Calculated properties

Compound & Space group & System & measured & Theory & Remark & Result \\
\hline
MnCoZn2 & I4/mmm & - & - & PBEsol & - & unit cell dimension a 3.637 angstrom; c 7.406 angstrom; density ρ 8.292 g cm⁻³; avg. NN distance r_NN 2.572 angstrom; shortest bond length from Mn to its first coordination sphere 2.572 angstrom; largest Mn–ligand distance in the first coordination shell 2.595 angstrom \\
monoclinic Mg2SbN3 & C2/c, #15 & - & - & r2SCAN & - & unit cell dimension a 9.679 angstrom; unit-cell parameter b 6.285 angstrom; c 5.727 angstrom; density ρ 4.644 g cm⁻³; avg. NN distance r_NN 2.027 angstrom; lattice parameter β (conventional cell) 119.3 deg \\
monoclinic La3AsS3 & P2_1/m, #11 & -1.6% [001] uniaxial strain & - & HSE06 & - & unit cell dimension a 8.170 angstrom; unit-cell parameter b 4.354 angstrom; c 11.49 angstrom; density ρ 4.849 g cm⁻³; avg. NN distance r_NN 2.837 angstrom; shortest bond length from La to its first coordination sphere 2.719 angstrom \\
Ti3VO8 & Immm & -1.5% biaxial strain in the (100) plane & - & r2SCAN & - & unit cell dimension a 5.992 angstrom; unit-cell parameter b 6.346 angstrom; c 6.378 angstrom; density ρ 4.416 g cm⁻³; avg. NN distance r_NN 1.922 angstrom; shortest bond length from O to its first coordination sphere 1.885 angstrom \\
trippkeite CuAs2O4 & - & - & a = 8.59, c = 5.57 Å (trippkeite, single crystal, X-ray diffraction), density = 4.49 g/cm³ (trippkeite, single crystal) & r²SCAN+D3(BJ) & - & unit cell dimension a 8.544 angstrom; c 5.533 angstrom; density ρ 4.562 g cm⁻³; avg. NN distance r_NN 1.811 angstrom; shortest bond length from As to its first coordination sphere 1.771 angstrom; largest As–ligand distance in the first coordination shell 1.828 angstrom \\
orthorhombic PtNiGe4 & P2_12_12, #18 & - & - & r2SCAN & - & unit cell dimension a 5.710 angstrom; unit-cell parameter b 6.015 angstrom; c 5.800 angstrom; density ρ 9.075 g cm⁻³; avg. NN distance r_NN 2.423 angstrom \\
orthorhombic ZnRh3 & Imm2, #44 & ε_biax = -1.5% in the (100) plane & - & r2SCAN & - & unit cell dimension a 2.756 angstrom; unit-cell parameter b 8.492 angstrom; c 4.593 angstrom; density ρ 11.56 g cm⁻³; avg. NN distance r_NN 2.606 angstrom; shortest bond length from Zn to its first coordination sphere 2.607 angstrom \\
triclinic C4H5BrN2O & P-1, #2 & under an applied pressure of 1 GPa & - & r²SCAN+D3(BJ) & doubtful: two programs disagree under rVV10 & unit cell dimension a 6.209 angstrom; unit-cell parameter b 6.883 angstrom; c 7.011 angstrom \\
trigonal Zn5MgS6 & P3m1, #156 & - & - & PBEsol & - & unit cell dimension a 3.818 angstrom; c 18.77 angstrom; density ρ 3.808 g cm⁻³; avg. NN distance r_NN 2.328 angstrom \\
tetragonal Ga3Ta5 & I4/mcm, #140 & ε_biax = +1.6% in the (110) plane & unstrained Ga3Ta5 (I4/mcm): a = 10.22, c = 5.112 Å (single crystal, 293 K, single-crystal X-ray diffraction) & r2SCAN & - & unit cell dimension a 10.25 angstrom; c 5.177 angstrom; density ρ 13.61 g cm⁻³; avg. NN distance r_NN 2.675 angstrom; shortest bond length from Ga to its first coordination sphere 2.589 angstrom; largest Ga–ligand distance in the first coordination shell 2.993 angstrom \\
Y3Cu4Ge4 & Immm & -1.5% uniaxial strain along [001] & - & r2SCAN & - & unit cell dimension a 4.197 angstrom; unit-cell parameter b 6.647 angstrom; c 13.67 angstrom; density ρ 7.067 g cm⁻³; avg. NN distance r_NN 2.601 angstrom; shortest bond length from Cu to its first coordination sphere 2.449 angstrom \\
orthorhombic ordered Ba0.5Sr0.5NiZnGe2 & C222, #21 & - & - & r2SCAN & - & unit cell dimension a 6.016 angstrom; unit-cell parameter b 10.65 angstrom; c 6.068 angstrom; density ρ 6.521 g cm⁻³; avg. NN distance r_NN 2.646 angstrom; shortest bond length from Sr to its first coordination sphere 3.298 angstrom \\